GGA-PBEsol gives orthorhombic SrCaSe3S (Aem2, orthorhombic) a m_e* of 0.37 m_e. HISS gives a tetragonal CsCdAs(100) slab (P4/nmm, tetragonal) (t_film = 9.2 Å) an EA of 2.18 eV. HSE gives the neutral V_Mg defect (site 1 of 2) in orthorhombic Mg3NiO4 (Cmmm, orthorhombic) (supercell of 32 atoms) a calculated energy separation between the highest filled and lowest empty states of 0.214 eV, a total spin magnetic moment of the cell of 6 Bohr magnetons and a maximum site-projected spin moment of 1.683 Bohr magnetons. r²SCAN gives orthorhombic InGa5Al2P2As6 (Fmm2, orthorhombic) a crystal density of 4.686 g/cm^3, a mean NN distance of 2.438 Å, an a of 8.021 Å, a b-axis lattice constant of 8.022 Å, a unit-cell parameter c of 22.67 Å and an average distance d_avg from In to the 4 nearest atoms of 2.591 Å. r²SCAN gives rhombohedral Ti2Se3 (R-3, rhombohedral) an average DOS within approximately ±0.4 eV of the Fermi level of 0.652 states/eV per atom. r²SCAN+rVV10 gives the (100) surface of RhPtGe2 (Pmn21) (9.1 Å film) (remark: doubtful: it includes the strain energy of another functional's geometry) an E_surf of 1.90 J/m^2. r²SCAN+D3(BJ) predicts that monoclinic Bi4Sb2SeTe8 (Cm, monoclinic) has a m_h* (harmonic average over directions) of 0.228 m_e. PET-OMAD-S (machine-learned potential) predicts that a neutral Sb vacancy (5-fold site) in Ba2Cu4SnSb3 (P-4m2) (30-atom cell, from the pure elements) has a defect formation energy of 2.58 eV. r²SCAN gives a monoclinic La2NSeF(110) slab (C2/m, monoclinic) (t_film = 7.6 Å) (remark: doubtful: the cells may differ in a second way, such as a distortion that only some of them made, so their differences needn't come from the stated change) an E_surf of 1.10 J/m^2. GGA-PBEsol gives Mo substituting for Mn in Mn2CoNi9 (P4/mmm) (1 in 8) an average DOS within approximately ±0.4 eV of the Fermi level of 1.140 states/eV per atom, a degree of spin polarisation around E_F of -27.32 %, a total spin magnetic moment of the cell of 48.26 Bohr magnetons and a maximum site-projected spin moment of 3.264 Bohr magnetons. GGA-PBEsol predicts that the neutral B_i defect in trigonal Mg3RhAl3Si2 (P31m, trigonal) (supercell of 54 atoms) has an average DOS within approximately ±0.4 eV of the Fermi level of 0.294 states/eV per atom. r²SCAN-L gives monoclinic Nb3WS8 (Cm, monoclinic) an average DOS within approximately ±0.4 eV of the Fermi level of 0.564 states/eV per atom. HISS predicts that hexagonal EuCdSn (P6_3mc, hexagonal) has a net magnetic moment μ of 2.34 μB/atom. vdW-DF-cx predicts that a (110)-oriented film of HfTiCu (film thickness ~11 Å) has an average DOS within approximately ±0.2 eV of the Fermi level of 1.083 states/eV per atom. GGA-PBEsol gives alpha-CuAlBr4 (P-42c) a ΔE_f of -0.97 eV/atom. HISS gives the (001) surface of SbVO4 (P21/c) (10.3 Å film) (remark: not the ground state) an IP of 6.46 eV. LDA predicts that 6R-tantalum(IV) selenide (R3m, rhombohedral) has an average DOS within approximately ±0.4 eV of the Fermi level of 0.534 states/eV per atom. GGA-PBEsol gives a rhombohedral CdZn3Te4(11-20) slab (R3m, rhombohedral) (t_film = 8.7 Å) a calculated lowest direct band-gap energy E_dir of 1.708 eV. r²SCAN predicts that PdCo2RhO6 (R3) has a maximum site-projected spin moment of 2.629 Bohr magnetons. HSE predicts that a tetragonal TaRuO4(110) slab (I4_1md, tetragonal) (t_film = 9.6 Å) has a maximum site-projected spin moment of 0.702 Bohr magnetons. EAM (force field) gives rhombohedral Ti2TaMo2 (R-3m, rhombohedral) a C44 of 59.68 GPa, a Poisson's ratio ν_H in the Hill approximation of 0.313, a longitudinal acoustic velocity (polycrystalline average) of 5.314 km/s, a polycrystalline transverse sound velocity of 2.775 km/s and a θ_D from the mean sound velocity of 360.1 K. r²SCAN+D4 gives the Se_Te defect (next to 2 Cd and 2 Mg) in monoclinic MgCd2STe2 (Cm, monoclinic) (1-in-12 replacement) a substitution energy E_sub of -0.59 eV. GGA-PBEsol gives a tetragonal W4Mo(100) slab (I4/m, tetragonal) (t_film = 3.5 Å) a work function φ of 4.41 eV. optPBE-vdW gives a tetragonal Y5Sn3(100) slab (I4/mcm, tetragonal) (t_film = 11.9 Å) an average DOS within approximately ±0.2 eV of the Fermi level of 1.111 states/eV per atom. HSE predicts that a hexagonal Hf4AuZnN2(11-20) slab (P-6m2, hexagonal) (t_film = 4.8 Å) has an average DOS within approximately ±0.2 eV of the Fermi level of 0.502 states/eV per atom. SevenNet-0+D3(BJ) (machine-learned potential) gives the O_S defect (site 2 of 3) in wurtz-stannite CZSiS (1-in-16 replacement) a substitution energy E_sub of -1.30 eV. HSE06+D3(BJ) gives an ultrathin sheet of orthorhombic MgSn7O8 (Amm2, orthorhombic) (1 monolayer) a calculated electronic band gap of 3.54 eV. r²SCAN predicts that V substituting for Mo (site 3 of 5) in W3Mo5 (Pmm2) (1 in 20) has an a of 3.151 Å, a b-axis lattice constant of 4.461 Å, a unit-cell parameter c of 8.917 Å, an average bond length at the dopant site (8 nearest neighbors) of 2.715 Å and a relative change in volume per atom of -0.482 %. HSE gives tetragonal Cu2MnSiS4 (I-42m, tetragonal) a ΔE_f of -0.77 eV/atom. optPBE-vdW predicts that the Sn_In defect (site 3 of 3) in trigonal Au5Ag6In3 (P3m1, trigonal) (dopant: Sn, 11.1%) has an average DOS within approximately ±0.4 eV of the Fermi level of 0.298 states/eV per atom. vdW-DF2 predicts that Sr2Co2O5 (Cm) has an average DOS within approximately ±0.4 eV of the Fermi level of 0.605 states/eV per atom, a degree of spin polarisation around E_F of -50.24 % and a maximum site-projected spin moment of 1.727 Bohr magnetons. In experiments on SrCoO2.5 (Ima2), the ordered moment is 3.12 μB (for Co, give or take 0.13, the larger of two, on the octahedral site, at 10 K, by neutron diffraction, on a powder). HSE12s+SOC predicts that the (110) surface of Hf2Zr2N3 (C2/m) (9.2 Å film) has a calculated electronic band gap of 0.00 eV.